First-principles data

formula & symmetry & functional & enthalpy of formation [eV/atom] & observed \\
\hline
AlB2-type zirconium diboride & - & PBE & -1.02 & formation enthalpy -76.7 kcal/mol, or -1.11 eV/atom (298 K) \\
lead fluoride (PbF$_{2}$) & Fm$\bar{3}$m & r2SCANh & -2.56 & formation enthalpy -161.6 kcal/mol, or -2.336 eV/atom (β, 298 K) \\
Pb2ZnF6 & P-3m1 & PBE0 & -2.37 & - \\
Co2V2O7 & C2/c & r2SCAN+U & -2.00 & - \\
TlAgS & P2$_{1}$/m & r2SCAN+rVV10 & -0.24 & TlAgS (phase not stated): formation enthalpy -72.9 kJ/mol, or -0.252 eV/atom (298 K, EMF) \\
fluorite-type copper dialuminide & Fm$\bar{3}$m & r2SCAN & -0.21 & CuAl2 (I4/mcm): formation enthalpy -9.75 kcal/mol (298 K) \\
GdAuAl & P-62m & r2SCAN & -0.82 & - \\
tetragonal davemaoite (calcium metasilicate) & - & r2SCAN & -3.08 & CaSiO3 (phase not stated): formation enthalpy -1634.9 kJ/mol (single crystal, 298 K) \\
EuMoO4Br & C2/m & r2SCAN & -2.42 & - \\
V$_{3}$Fe$_{2}$B$_{14}$ & R$\bar{3}$m & r2SCAN & -0.35 & - \\
KMn$_{2}$AsS & Pnma & r2SCAN & -0.86 & - \\
La$_{2}$Hf$_{4}$O$_{11}$ & Cm & r2SCAN & -3.80 & - \\
calcite-type iron borate & R$\bar{3}$c & r2SCAN+rVV10 & -2.16 & - \\
HoOF & R-3m & r2SCAN & -4.25 & formation enthalpy -1220 kJ/mol (powder, 298 K, oxide melt drop solution calorimetry) \\
NaC$_{2}$N$_{3}$ & Pnma & r2SCAN+rVV10 & -0.11 & - \\
Cr2B5 & P-6m2 & PBE & -0.34 & - \\